| compound | symmetry | system | functional | remark | result | experiment |
|---|---|---|---|---|---|---|
| Ag1 Cu2 In1 Pd2 | P-6m2 | at 16 gigapascals | PBEsol | - | calculated band gap 0.00 eV | - |
| As1 Ni1 Ta2 | P21/m | -1% equibiaxial strain in (100) | PBEsol | - | volume 14.9 Å³/atom | - |
| Au1 Ni2 Te6 | P-31m | - | PET-OMat-S (machine-learned potential) | - | energy of formation -0.17 eV/atom | - |
| Ni2 Se3 | R-3 | - | MACE-MPA-0 (machine-learned potential) | - | volume 17.8 Å³/atom | - |
| Ti8SnGeN4O2 | Imm2 | -3.6% biaxial strain in the (001) plane, other dimensions held | r²SCAN | doubtful | energy relative to the unstrained cell 49.57 meV/atom | - |
| Al2 C1 In1 | R-3m | - | MACE-MPA-0 (machine-learned potential) | - | shear modulus (Hill average) 24.36 GPa; Young's modulus (Hill average) 66.21 GPa; elastic constant C11 162.8 GPa; elastic constant C12 45.37 GPa; elastic constant C13 19.42 GPa; elastic constant C33 211.3 GPa | - |
| Co4 Ga1 Ni3 | I4/mmm | - | PBEsol+DMFT | - | largest lasting moment of a d shell in the paramagnet 0.882 μB; largest instantaneous moment of a d shell 1.614 μB; mass enhancement of the quasiparticles 2.321 | - |
| Ni1 Sb1 V1 | P63/mmc | - | SevenNet-0 (machine-learned potential) | - | energy of formation -0.03 eV/atom | - |
| Al2 N4 Sn1 Zn1 | Pm | - | PBEsol | doubtful | mean electronic relative permittivity 6.243; long-wavelength refractive index (mean over directions) 2.499 | - |
| Na1 Sb1 Se1 Te1 | R3m | - | PBEsol | - | volume 28.0 Å³/atom | - |
| SrCu2O2 | I41/amd | -1% biaxial strain in the (100) plane | HLE16 | - | hole mass (harmonic mean over directions) 1.377 m_e | - |
| Pd2 Si3 Zr1 | I4/mmm | - | PBEsol | - | volume 15.9 Å³/atom | - |
| B1 Cu1 S1 Se1 | Cc | at 8 gigapascals | HSE06 | - | calculated band gap 2.19 eV | - |
| CsCl-type cesium bromide | Pm-3m | -1.6% equibiaxial strain in (110) | evGW0@r2SCAN | - | calculated smallest direct gap 7.330 eV | unstrained CsBr (Pm-3m): band gap 7.3 eV |
| tungsten carbide | I41/amd | - | PBEsol | - | energy of formation 0.34 eV/atom | WC (P-6m2): formation enthalpy -38 kJ/mol (298 K) |
| Al1 B4 N5 | I-4m2 | -1.5% (100) biaxial strain, out-of-plane dimension fixed | r²SCAN | - | mean electron mass 0.49 m_e | - |
| β-SrGeP2O8 | - | +1.2% equibiaxial strain in (001) | PBEsol | - | onset of strong absorption (10 per μm) 5.291 eV; reflectance at 589 nm 8.048 %; refractive index at 589 nm 1.792; extinction coefficient at 589 nm 0.000; refractive index at 193 nm 1.910; extinction coefficient at 193 nm 0.327 | - |
| A15 Nb3Sn | Pm-3n | - | PET-MAD-S 1.6 (machine-learned potential) | - | energy of formation -0.22 eV/atom | NbSn0.3333 (alloy, Pm-3n): formation enthalpy -21.59 kJ/mol (298 K, Knudsen effusion mass spectrometry at high temperature) |
| As1 Ni5 Tl1 | P4/mmm | - | PET-OMat-S (machine-learned potential) | without LO-TO splitting | top optical phonon 286 cm-1 | - |
| Cr2 N5 V1 Zr2 | R3m | - | r²SCAN | doubtful: it includes the strain energy of another functional's geometry | energy of formation -1.27 eV/atom | - |
| ZrFeGa5 | P4/mmm | - | SOGGA | - | reflectance at 589 nm 48.00 %; refractive index at 589 nm 3.994; extinction coefficient at 589 nm 2.405; refractive index at 193 nm 1.361; extinction coefficient at 193 nm 2.932 | - |
| Ge1 S4 Se6 Sn4 | P3m1 | +3.6% [0001] uniaxial strain | PBE0 | doubtful: the run may have ended in a false, metastable or unconverged electronic or spin state | calculated smallest direct gap 1.810 eV | - |
| Cu1 Gd1 S1 Te1 | R-3m | +1% [0001] uniaxial strain | HSE06 | - | calculated band gap 1.73 eV | - |
| Ba1 Cl1 N1 Pb1 | Pmm2 | - | BEEF-vdW | - | energy of formation -0.64 eV/atom | - |